formula & symmetry & case & observed & functional & remark & result \\
\hline
1T-platinum ditelluride & - & - & - & vdW-DF2 & doubtful: it relaxed to a cell whose proportions differ from the given one's by over 8% & near-Fermi-level density of states (DOS, window half-width ≈ 0.2 eV) 0.413 states/eV per atom; Fermi velocity averaged over the Fermi surface 4.169 10⁵ m/s \\
Cd4Te3Se & P-43m & applied [001]–[110] shear of +3.6% & - & PBEsol & - & calculated bandgap 0.42 eV \\
YCI & - & sheet, +2.25% uniaxial strain along a shortest lattice vector, other dimensions held & - & PBEsol & - & average nearest-neighbor distance 2.241 Å; separation of the outermost nuclei along the surface normal 6.854 Å; smallest first-neighbour distance of carbon 1.325 Å; longest center-to-vertex distance in the C coordination polyhedron 1.325 Å \\
wurtzite InN & P63mc & - & C12 = 104 GPa (298 K); InN (P63mc): C11 = 225 GPa (film, grazing-incidence inelastic x-ray scattering), C13 = 108 GPa (film, grazing-incidence inelastic x-ray scattering), C33 = 265 GPa (film, grazing-incidence inelastic x-ray scattering) & revPBE+D3(BJ) & - & Voigt–Reuss–Hill shear modulus 49.57 GPa; VRH-averaged elastic modulus E 131.6 GPa; elastic tensor component C11 199.3 GPa; elastic tensor component C12 101.3 GPa; elastic tensor component C13 82.48 GPa; elastic tensor component C33 211.3 GPa \\